First-principles data

HfTa₃Rh₄ (#8) / PBEsol / softest optical mode frequency at q = 0 (negative if unstable): 73.25 1/cm
TiSi4C5 (I-4) / PET-OMAD-S+D3(BJ) (machine-learned potential) / softest optical mode frequency at q = 0 (negative if unstable): 277.9 1/cm / directionally averaged lattice thermal conductivity κ_L at 300 K: 112.7 W/(m·K) / phonon thermal conductivity perpendicular to the c-axis at 300 K: 109.3 W/(m·K) / lattice contribution to the c-axis thermal conductivity at 300 K: 119.5 W/(m·K) / κ_l,avg (300 K, no isotope scattering): 122.8 W/(m·K)
La₂AgCu (#225) / BEEF-vdW / softest optical mode frequency at q = 0 (negative if unstable): 63.83 1/cm
BaY₂O₄ (#227), biaxially strained by +1.5% in the (110) plane / r²SCAN / softest optical mode frequency at q = 0 (negative if unstable): 106.1 1/cm / directionally averaged lattice thermal conductivity κ_L at 300 K: 7.838 W/(m·K) / κ_l,avg (300 K, no isotope scattering): 7.853 W/(m·K); vs measured: unstrained BaY2O4 (Pnma): thermal conductivity 3.9 W/(m K) (polycrystal, 88% dense, 298 K, laser flash with Neumann-Kopp heat capacity)
ordered MnCd₀.₅Hg₀.₅S₁.₅Se₀.₅ (#6) / HSE06 (remark: not the ground state) / softest optical mode frequency at q = 0 (negative if unstable): 30.60 1/cm
YPd (#63) / MACE-MPA-0 (machine-learned potential) / softest optical mode frequency at q = 0 (negative if unstable): 87.76 1/cm
Na₆OS₂ (#164) / r²SCAN / softest optical mode frequency at q = 0 (negative if unstable): -82.81 1/cm / mean high-frequency relative permittivity: 3.487 / directionally averaged long-wavelength refractive index: 1.867 / Δn (n_e − n_o): 0.016
Be₂CuAlTe₄ (#121), at 3 GPa / HISS / softest optical mode frequency at q = 0 (negative if unstable): 79.64 1/cm
CoB₂O₄ (#15) / HSE06 (remark: not the ground state; doubtful: the run may have ended in a false, metastable or unconverged electronic or spin state) / softest optical mode frequency at q = 0 (negative if unstable): -1076 1/cm
tetragonal YNbO₄ (#88), +2.4% (001) biaxial strain, out-of-plane dimension fixed / r²SCAN / softest optical mode frequency at q = 0 (negative if unstable): 119.0 1/cm / mean high-frequency relative permittivity: 4.339 / directionally averaged long-wavelength refractive index: 2.083 / Δn (n_e − n_o): -0.077
Ag₂HgSnS₂Se₂ (#42), biaxially strained by -1.2% in the (001) plane / PBEsol / softest optical mode frequency at q = 0 (negative if unstable): 19.30 1/cm
AsTe₂ (#12), cell parameters taken from SbTe₂ / rVV10 / softest optical mode frequency at q = 0 (negative if unstable): -84.30 1/cm
AuGeSb (#198), cell parameters taken from AuSnSb / PET-OMat-S (machine-learned potential) / softest optical mode frequency at q = 0 (negative if unstable): 41.16 1/cm
TiNiGe (#62), biaxially strained by -0.75% in the (001) plane / PET-OMat-S+D3(BJ) (machine-learned potential) / softest optical mode frequency at q = 0 (negative if unstable): 104.5 1/cm
NaAgS (#129) / PBEsol (remark: doubtful) / softest optical mode frequency at q = 0 (negative if unstable): 27.91 1/cm
V5Si (Cmmm) / r²SCAN / softest optical mode frequency at q = 0 (negative if unstable): 144.2 1/cm